Simulation summary

Ca3MgS4 (P4/mmm), (111) surface by DFT-r2SCAN -> surface energy 0.59 J m⁻²
PbReO4F (P-1, #2) by r²SCAN+rVV10 -> magnetic moment per atom 0.00 μB/atom
ScSiTe3 (R-3, #148) by DFT-HSE06 -> theoretical band-gap energy 1.32 eV
KNbSe2 (Cm, #8) by r²SCAN+rVV10 -> cell volume per atom 23.6 A^3/atom [experiment: KNbSe2 (P63/mmc): volume 22.34 Å³/atom (diffraction)]
LiUN2 (I4_1/amd, #141) by DFT-r2SCAN -> shear elastic modulus 69 GPa, modulus of elasticity 181 GPa
InTa(CN2)F4 (I-4m2, #119) by HSE06, of the electrons alone, at long wavelengths -> linear birefringence 0.604, index of refraction (n) 1.665
ordered Sn0.5Ge0.5S (R3m, #160) by DFT-r2SCAN -> bulk elastic modulus 17 GPa
Mg2Zn2N2IBr (Pbca, #61), (010) slab by r²SCAN+rVV10 -> surface energy 0.73 J m⁻²
ScMnPd2 (P4/mmm) by phonons alone in PBEsol, with the spins held in order, at 300 K -> phonon-limited electrical resistivity at 300 K 14.03 μΩ-cm, electronic mean free path ℓ (300 K, phonon scattering only) 12.3 nm
KNa5(PO4)2 (P2_1, #4) by DFT-r2SCAN -> maximum longitudinal piezoelectric stress coefficient 0.50 C/m², maximum longitudinal piezoelectric coefficient d_33 12.3 pC/N, largest g_33 over all crystal orientations 226.6 mV m/N, maximum shear-mode piezoelectric charge coefficient 22.8 pC/N, hydrostatic piezoelectric charge coefficient 1.1 pC/N, max. k_t² 6.2 %
Li3(O2)F (P6_3/mmc, #194) by rev-vdW-DF2 -> cell volume per atom 8.3 A^3/atom
RhSBr (Pmmn, #59) by rev-vdW-DF2 -> cell volume per atom 22.0 A^3/atom
Os2TaAl (Fm-3m, #225) by r²SCAN+rVV10 -> crystallographic density D_x 16.61 g/cm^3, energy relative to competing phases -187 meV per atom, cohesive energy 7.95 eV/atom, total DOS at the Fermi energy 0.03 per eV per atom
Mg4Ti3O10 (P-1, #2) by DFT-r2SCAN -> ion-clamped dielectric constant (r²SCAN) 4.22
cubic In2Ge2O7, (110) slab by DFT-r2SCAN -> ionization potential (IP) 6.80 eV
RbNa2PO4 (Pna2_1, #33) by DFT-r2SCAN -> crystallographic density D_x 3.27 g/cm^3, energy relative to competing phases -6 meV per atom, cohesive energy 4.58 eV/atom
LaGaGeH (P3m1, #156) by DFT-r2SCAN -> maximum zone-center phonon frequency without the nonanalytic correction 921 cm⁻¹, frequency of the lowest-lying optical mode 107 cm⁻¹, ν(La) for oscillation in unison with its own images 89 cm⁻¹
Bi4Ni2O9 (Pna2_1, #33) by r²SCAN+U -> theoretical direct gap E_g^dir 1.68 eV
NbOF (P6_3mc, #186) by r²SCAN+rVV10 with independent particles and HSE06's gap, at long wavelengths -> independent-particle birefringence Δn in the long-wavelength limit 1.295, independent-particle refractive index in the long-wavelength limit 2.89
Ta2Nb4GaAl3 (P2_1, #4) by r²SCAN+rVV10 -> magnetic moment per atom 0.00 μB/atom
Ge2Sb2Te2S3 (P-3m1, #164) by HSE06+D3 -> cell volume per atom 23.6 A^3/atom
YTiTaO6 (Cm) by r²SCANh -> theoretical direct gap E_g^dir 5.04 eV, theoretical E_gap with SO coupling 5.03 eV, crystallographic density D_x 5.94 g/cm^3, energy relative to competing phases 23 meV per atom
TlSb3S5 (P2_1/c, #14), (11-1) slab by r²SCAN+rVV10 -> ionization potential (IP) 5.39 eV
SrMg2Pd2 (I4/mmm), (101) surface by DFT-r2SCAN -> work function φ 2.88 eV
MnZr(BO3)2 (R-3, #148) by r²SCAN+U -> crystallographic density D_x 4.20 g/cm^3, energy relative to competing phases 9 meV per atom
KAg3Au2 (P6/mmm, #191) by phonons alone in r²SCAN, at 300 K -> electron mean free path λ at 300 K (r2SCAN) 21.8 nm
W2ReB6 (Cmcm) by DFT-r2SCAN -> magnetic moment per atom 0.00 μB/atom
V2WO8 (Cmm2, #35) by DFT-HSE06 -> theoretical band-gap energy 2.37 eV
Mg4BeSi10O25 (P2/c, #13) by DFT-r2SCAN -> ion-clamped dielectric constant 2.23, frequency of the lowest Γ-point optical mode 61 cm⁻¹, highest optical phonon frequency for q → 0 including the nonanalytic term 1238 cm⁻¹
Be2PoTe (P-4m2, #115) by r²SCAN+rVV10 -> cell volume per atom 23.6 A^3/atom
CdAs (Pbca, #61) by DFT-r2SCAN -> formation energy per atom -0.16 eV/atom
AlNbO3 (Pmn2_1, #31), (010) slab by DFT-r2SCAN -> surface energy 1.46 J m⁻²